At the GGA-PBEsol level, the KNaMoO2F4 (100) surface in P4/nmm (6.0 Å thick film) shows an E_vac − E_VBM of 7.13 eV.

According to PBEsol+D3(BJ), the HgZn2Te3 (010) surface in Cc (6.6 Å thick film) has an E_vac − E_VBM of 5.21 eV.

According to HISS+SOC, the Ba2Nb2O7 (110) surface in C2/m (18.6 Å thick film) has an E_vac − E_VBM of 7.79 eV.

At the r²SCAN level, Nb substituting for Zr in a sheet of Hf2ZrS4Se2 (1 in 4) shows an E_vac − E_VBM of 5.67 eV.

According to r²SCAN+rVV10, an ultrathin sheet of Pb2GeBr6 in P-31m (2 layers thick) has an E_vac − E_VBM of 6.75 eV.

According to GGA-PBEsol, a (001)-oriented surface of LuNbO4 (lutetium niobate) in C2/m (13.5 Å thick film) has an E_vac − E_VBM of 7.41 eV.

According to DFT-LDA, a sheet of PtSSe in P-3m1 (4 layers) has an E_vac − E_VBM of 4.71 eV.

According to GGA-PBEsol, the (100) surface of Ga5As3Sb2 in I-4m2 (8.3 Å film) has an E_vac − E_VBM of 4.64 eV.

At the r²SCAN level, the MgBe2N2 (10-11) surface in P-3m1 (13.6 Å thick film) shows an E_vac − E_VBM of 4.10 eV.

According to r²SCAN, an ultrathin sheet of InGa3Se3S has an E_vac − E_VBM of 6.19 eV.

At the r²SCAN level, the (010) surface of TlGaO2 in Ima2 (12.0 Å film) shows an E_vac − E_VBM of 5.09 eV.

At the HISS level, a neutral missing gallium atom (next to 1 Ga, 2 S and 1 Te) in a sheet of ordered GaTe0.5S0.5 (periodic cell with 32 atoms) (remark: doubtful) shows an E_vac − E_VBM of 6.23 eV.

At the vdW-DF3-opt1 level, an ultrathin sheet of ZrS2 (zirconium disulfide) in R-3m (1-layer) shows an E_vac − E_VBM of 6.53 eV. As measured, ZrS2 (P-3m1) has an ionisation energy of 6.9 eV (single crystal, (001) face, photoemission threshold).

According to SG4, the (010) surface of Pb7S5Se2 in P-1 (8.5 Å film) has an E_vac − E_VBM of 4.29 eV.

According to N12-SX, the InAl3P2Sb2 (11-20) surface in R3m (6.3 Å thick film) has an E_vac − E_VBM of 5.32 eV.

At the HSE12 level, the CsRbPdSe2 (010) surface in Imm2 (7.6 Å thick film) shows an E_vac − E_VBM of 4.50 eV.